{"compound": "ThRu", "space_group": "Cmcm", "method": "r2SCAN", "B0 [GPa]": 120}
{"compound": "LiMgN", "space_group": "Pnma", "method": "r²SCAN+rVV10", "B0 [GPa]": 105}
{"compound": "Dy4CoCd", "space_group": "F-43m", "method": "r2SCAN", "B0 [GPa]": 61}
{"compound": "V3MoO6", "space_group": "R-3", "method": "r²SCAN+U", "B0 [GPa]": 218}
{"compound": "C15 ZrFe2", "space_group": "Fd-3m", "method": "r2SCAN", "B0 [GPa]": 135, "observed": "bulk modulus = 129 GPa (polycrystal, sound velocities)"}
{"compound": "Cs₂Rb₅O₂Br₃", "space_group": "I4/mmm", "method": "r2SCAN", "B0 [GPa]": 15}
{"compound": "Ca2PdSi", "space_group": "P21/m", "method": "r2SCAN", "B0 [GPa]": 49}
{"compound": "rock salt PbS", "method": "r²SCAN+rVV10", "B0 [GPa]": 61, "observed": "bulk modulus = 62.8 GPa (rocksalt (B1))"}
{"compound": "AgCd₃", "space_group": "P-6m2", "method": "r2SCAN", "B0 [GPa]": 68}
{"compound": "LiIr3", "space_group": "P63/mmc", "system": "no spin", "method": "r2SCAN", "B0 [GPa]": 264}
{"compound": "SrO₃", "space_group": "Aea2", "method": "r2SCAN", "B0 [GPa]": 65}
{"compound": "BSe2", "space_group": "P21/c", "method": "r²SCAN+rVV10", "B0 [GPa]": 17}
{"compound": "LaNiCd", "space_group": "P-62m", "method": "r2SCAN", "B0 [GPa]": 72}
{"compound": "Ca2MnIr3", "space_group": "R-3m", "method": "r2SCAN", "B0 [GPa]": 139}
{"compound": "Sr4Ni3C5", "space_group": "C2/m", "method": "r2SCAN", "B0 [GPa]": 74}
{"compound": "Bi5Ir2O12", "space_group": "C2/m", "method": "r2SCAN", "B0 [GPa]": 120}